Calculated properties

Task: estimate the DFT (r2SCAN) result for a Ge atom occupying a Sb lattice site (GeSb) (site 2 of 2) in triclinic Y6As2Sb3Bi (P-1) (on 1 of 12 sublattice sites).
Answer: lattice constant a 4.298 Å, lattice constant b 8.631 Å, lattice constant c 9.622 Å, mean distance from the doped site to its 6 nearest neighbours 2.981 Å and change in volume per atom -0.586 %

Task: estimate the DFT (r2SCAN) result for In3Ga2P4As (Cm).
Answer: lattice constant a 13.46 Å, lattice constant b 4.065 Å and lattice constant c 10.00 Å

Task: estimate the DFT (r2SCAN) result for a Cu atom occupying a Co lattice site (CuCo) (14-fold site) in orthorhombic Co6Al5Ge (Cmmm) (doped with 5.56% copper).
Answer: lattice constant a 4.030 Å, lattice constant b 12.08 Å, lattice constant c 5.679 Å, mean distance from the doped site to its 14 nearest neighbours 2.652 Å and change in volume per atom 1.160 %

Q: What does DFT (r2SCAN) give for cubic Se (Pm-3m)?
A: The lattice constant a is 2.814 Å.
In experiments on it, a = 2.97 Å (α'-Se cubic).

Q: What does DFT (r2SCAN) give for Nb substituting for Ti in Zr5Ti2N7 (I4/mmm) (25% Nb)?
A: The lattice constant a is 3.191 Å, the lattice constant c is 31.62 Å, the mean distance from the doped site to its 6 nearest neighbours is 2.261 Å and the change in volume per atom is 0.560 %.

Q: What does DFT (r2SCAN) give for a Li atom occupying a Hg lattice site (LiHg) in monoclinic ordered Mg0.5Hg0.5Se (P21/m) (doped with 12.5% lithium)?
A: The lattice constant a is 3.962 Å, the lattice constant b is 6.895 Å, the lattice constant c is 7.173 Å, the mean distance from the doped site to its 3 nearest neighbours is 2.463 Å and the change in volume per atom is -0.968 %.

Q: What does DFT (PBEsol) give for a Bi atom occupying a Mn lattice site (BiMn) in tetragonal MnAl (P4/mmm) (doped with 25% bismuth)?
A: The lattice constant a is 2.810 Å, the lattice constant c is 3.903 Å, the mean distance from the doped site to its 12 nearest neighbours is 2.793 Å and the change in volume per atom is 20.95 %.

Q: What does DFT (r2SCAN) give for tetragonal Au2In (I4/mcm)?
A: The lattice constant a is 5.571 Å, the lattice constant c is 8.062 Å, the density is 13.51 g/cm³, the mean distance to the nearest neighbour is 2.800 Å and the shortest distance between two atoms is 2.761 Å.

Task: estimate the DFT (r2SCAN) result for a substitutional Fe impurity (FeGe) in hexagonal-diamond Ge (P63/mmc) (on 1 of 48 sublattice sites).
Answer: lattice constant a 3.983 Å, lattice constant c 6.586 Å, mean distance from the doped site to its 4 nearest neighbours 2.301 Å and change in volume per atom -0.722 %

Q: What does DFT (r2SCAN) give for tetragonal Pt5InBi (P4/mmm)?
A: The lattice constant a is 4.022 Å and the lattice constant c is 7.862 Å.

Task: estimate the DFT (r2SCAN) result for high-temperature LaIr2Si2.
Answer: lattice constant a 4.201 Å, lattice constant c 9.994 Å, density 10.91 g/cm³, mean distance to the nearest neighbour 2.600 Å and mean distance from Si to its 4 nearest neighbours 2.451 Å
Measurements on it find a = 4.187, c = 9.938 Å (powder XRD).

Task: estimate the DFT (r2SCAN) result for an As atom occupying a Te lattice site (AsTe) (next to 1 Be and 3 Zn) in trigonal ordered BeHg0.5Zn0.5Te2 (P3m1) (on 1 of 16 sublattice sites).
Answer: lattice constant a 4.170 Å, lattice constant c 14.11 Å, mean distance from the doped site to its 4 nearest neighbours 2.339 Å and change in volume per atom -2.099 %

Q: What does DFT (r2SCAN) give for an O atom occupying a N lattice site (ON) (next to 3 Hf and 3 Nb) in rhombohedral Hf2NbCr2N5 (R3m) (on 1 of 20 sublattice sites)?
A: The lattice constant a is 3.096 Å, the lattice constant c is 37.92 Å, the mean distance from the doped site to its 6 nearest neighbours is 2.341 Å and the change in volume per atom is 0.456 %.

Q: What does DFT (PBEsol) give for a W atom occupying a Fe lattice site (WFe) in tetragonal MnFe2Al (I4/mmm) (on 1 of 16 sublattice sites)?
A: The lattice constant a is 3.989 Å, the lattice constant c is 5.628 Å, the mean distance from the doped site to its 8 nearest neighbours is 2.506 Å and the change in volume per atom is 2.249 %.

Task: estimate the HSE06+D3 result for monoclinic LiYI2Br2 (P2/m).
Answer: lattice constant a 7.167 Å, lattice constant b 4.186 Å, lattice constant c 7.151 Å, density 4.078 g/cm³, mean distance to the nearest neighbour 2.876 Å and mean distance from I to its 3 nearest neighbours 2.954 Å

Task: estimate the DFT (r2SCAN) result for zinc-blende GaBi (F-43m).
Answer: lattice constant a 6.354 Å, density 7.215 g/cm³, mean distance to the nearest neighbour 2.752 Å and mean distance from Bi to its 4 nearest neighbours 2.752 Å

Q: What does DFT (r2SCAN) give for Cd substituting for Na (site 1 of 2) in Na2ZnO2 (P21/c) (1 in 16)?
A: The lattice constant a is 7.729 Å, the lattice constant b is 5.969 Å, the lattice constant c is 5.704 Å, the mean distance from the doped site to its 4 nearest neighbours is 2.329 Å and the change in volume per atom is 1.252 %.

Task: estimate the DFT (r2SCAN) result for tetragonal Ca2Pd7GaP3 (I-4m2).
Answer: lattice constant a 4.085 Å and lattice constant c 26.12 Å

Task: estimate the DFT (PBEsol) result for a 2D sheet of NbS2.
Answer: lattice constant a 3.324 Å and height between the outermost atoms 3.081 Å

Q: What does DFT (PBEsol) give for a Pd atom occupying a Pt lattice site (PdPt) (site 4 of 4) in monoclinic FeCo7Pt8 (C2/m) (on 1 of 24 sublattice sites)?
A: The lattice constant a is 8.254 Å, the lattice constant b is 3.767 Å, the lattice constant c is 13.45 Å, the mean distance from the doped site to its 12 nearest neighbours is 2.638 Å and the change in volume per atom is -0.139 %.

Q: What does DFT (r2SCAN) give for Ag substituting for Au in BaMgAu2Ga (I-4m2) (1 in 10)?
A: The lattice constant a is 4.468 Å, the lattice constant c is 12.06 Å, the mean distance from the doped site to its 5 nearest neighbours is 2.784 Å and the change in volume per atom is 0.324 %.

Q: What does DFT (r2SCAN) give for a Cd atom occupying a Hf lattice site (CdHf) (6-fold site) in tetragonal Hf3Si2 (P4/mbm) (on 1 of 18 sublattice sites)?
A: The lattice constant a is 6.983 Å, the lattice constant c is 3.702 Å, the mean distance from the doped site to its 6 nearest neighbours is 2.855 Å and the change in volume per atom is 0.655 %.

Task: estimate the DFT (r2SCAN) result for orthorhombic NbRu5 (Cmmm).
Answer: lattice constant a 3.833 Å, lattice constant b 11.75 Å, lattice constant c 3.811 Å, density 11.57 g/cm³, mean distance to the nearest neighbour 2.644 Å and shortest distance between two atoms 2.613 Å

Q: What does DFT (r2SCAN) give for Te substituting for Bi in MgBi2O6 (P42/mnm) (1 in 8)?
A: The lattice constant a is 4.832 Å, the lattice constant c is 9.762 Å, the mean distance from the doped site to its 6 nearest neighbours is 1.954 Å and the change in volume per atom is -0.444 %.